With r2SCAN, we obtain for the HfTiMo2C4(010) surface (space group C2/m, #12) (film thickness 6.2 Å) a density of electronic states g(E) within roughly 0.2 eV on either side of the Fermi level of 0.509 states/eV per atom.

Calculations on a slab model of the (100) surface of LaZnSbO (≈8-Å-thick layer, indices in the ordered crystal's lattice basis) with PBEsol yield a unit cell dimension a of 4.192 Å, a b-axis length of 9.396 Å, an average nearest-neighbor distance of 2.444 Å and a geometric thickness (center to center of the outermost atoms) of 6.728 Å.

Calculations on the CaAg(010) surface (space group Cmcm, #63) (film thickness 17.1 Å) with LDA (remark: doubtful) yield a specific surface energy of 0.83 J/m^2.

Calculations on a neutral Ta vacancy in TiTaC2 (space group P4/mmm) (32-atom cell, from the pure elements) with PBE yield a ΔE_f of 6.43 eV.

With AM05, we obtain for the CoNiSi2(001) surface (space group P2_1, #4) (film thickness 13.3 Å) (remark: doubtful: it includes the strain energy of another functional's geometry) a specific surface energy of 1.71 J/m^2.

With PBE, we obtain for the SnGeO4(001) surface (space group I4_1/a, #88) (film thickness 5.5 Å) an average nearest-neighbor distance of 1.853 Å, a slab thickness between the outermost nuclei of 4.623 Å and a shortest interatomic distance of 1.809 Å.

With revPBE, we obtain for the AuSn2(111) surface (space group Fm-3m, #225) (film thickness 7.7 Å) (remark: doubtful: it includes the strain energy of another functional's geometry) a specific surface energy of 0.28 J/m^2.

With PBEsol, we obtain for V_N× (site 2 of 2) in Ga2NAs (space group P3m1, #156) (32-site supercell, all Δμ = 0 relative to the elemental phases) (remark: doubtful: it includes the strain energy of another functional's geometry) a ΔE_f of 1.76 eV.

Calculations on vanadium replacing titanium (site 2 of 2) in orthorhombic La2Ti2O7 (space group Cmc2_1, #36) (1/8 substitution) with r2SCAN (remark: doubtful) yield a highest spin moment of any atom of 0.682 Bohr magnetons.

With PET-OMAD-S (machine-learned potential), we obtain for the α-Ca(110) surface (film thickness 17.4 Å) a specific surface energy of 0.50 J/m^2.

Calculations on the La2CdSnO6(001) surface (space group P2_1/c, #14) (film thickness 9.0 Å) with PBE yield an ionization potential (IP) of 5.46 eV.

Calculations on ZrHf3O8 (space group C222, #21) with PBE+U yield an average volume per atom of 14.4 A^3/atom.

With TPSS, we obtain for V_Ge× (site 3 of 11) in PbGe11 (space group P3m1, #156) (48-site supercell, μ_Ge at the Ge-rich limit) (remark: doubtful: it includes the strain energy of another functional's geometry) a ΔE_f of -0.73 eV.

Calculations on BiCuSeO (space group P4/nmm, #129) with MACE-MPA-0 (machine-learned potential) yield a formation enthalpy of -0.74 eV atom⁻¹.

With PW91, we obtain for B_C (site 2 of 2) in 4H-SiC (-1% (0001) epitaxial strain, dopant fraction 1/16) a calculated largest E_g near the Fermi energy of 1.457 eV and a calculated E_LUMO − E_HOMO of 0.000 eV. In the lab, undoped SiC (4H polytype, P63mc) shows a band gap of 3.26 eV.

Calculations on S_Se× in a sheet of HfSSe (periodic cell with 36 atoms) with LDA yield an ionization potential (IP) of 6.06 eV.

With LDA, we obtain for the ZnCdSe2(11-20) surface (space group R3m, #160) (film thickness 8.3 Å) an ionization potential (IP) of 5.92 eV.

With PBE+D3(BJ), we obtain for a sheet of BiSbS3 (space group C2/m) (1 layer) an ionization potential (IP) of 6.16 eV.

With PBE, we obtain for a slab model of the (001) surface of Cr (around 10 angstroms thick, outermost chromium swapped out for nickel) (remark: doubtful) a WF of 4.33 eV.

Calculations on Sn2Si3Ge5 (space group Cm, #8) with PBE yield a formation enthalpy of 0.06 eV atom⁻¹.

With PET-OMat-S (machine-learned potential), we obtain for the (001) surface of rock-salt SnSe (space group Fm-3m) (15.1 Å film) a specific surface energy of 0.14 J/m^2.

With r2SCAN, we obtain for the Ga5P2As3(11-20) surface (space group R3m, #160) (film thickness 6.0 Å) (remark: doubtful: it includes the strain energy of another functional's geometry) a specific surface energy of 0.82 J/m^2.

With PET-OMat-S (machine-learned potential), we obtain for Ag_Zn (3-fold site) in Zn2SnSiO6 (space group R3, #146) (1/8 substitution) a substitutional energy of 3.37 eV.

With PBE+D3(BJ), we obtain for In_Si in Zn2SiGeAs4 (space group I-4, #82) (1/4 substitution) (remark: doubtful: it includes the strain energy of another functional's geometry) a substitutional energy of 0.58 eV.

With EAM (force field), we obtain for the D0c Pt3Al(101) surface (film thickness 8.9 Å) (remark: doubtful) a specific surface energy of 1.85 J/m^2.

With PBE, we obtain for the Nb2C(11-20) surface (space group P-3m1, #164) (film thickness 12.5 Å) an average nearest-neighbor distance of 2.145 Å, a slab thickness between the outermost nuclei of 10.81 Å and a shortest interatomic distance of 2.087 Å.

With PBEsol, we obtain for Si2CGe (space group P-4m2, #115) a density of electronic states g(E) within roughly 0.4 eV on either side of the Fermi level of 0.201 states/eV per atom.

With PBEsol, we obtain for the orthorhombic BaCl2(001) surface (film thickness 9.4 Å) an electron affinity (EA) of 1.58 eV.

With PBEsol, we obtain for Te substituting for Sb (site 4 of 6) in InGaAlSb3 (space group Pmm2) (1 in 12) a substitutional energy of 0.31 eV.

With PBE, we obtain for Ge_As in Al3P2As (space group P3m1, #156) (1/4 substitution) a substitutional energy of 1.78 eV.

Calculations on a neutral Cu vacancy in CuAl7 (space group C2/m) (32-atom cell) with LDA yield a density of electronic states g(E) within roughly 0.4 eV on either side of the Fermi level of 0.376 states/eV per atom.

With PBEsol, we obtain for LaIrGe3 (space group I4mm, #107) a density of electronic states g(E) within roughly 0.4 eV on either side of the Fermi level of 0.315 states/eV per atom.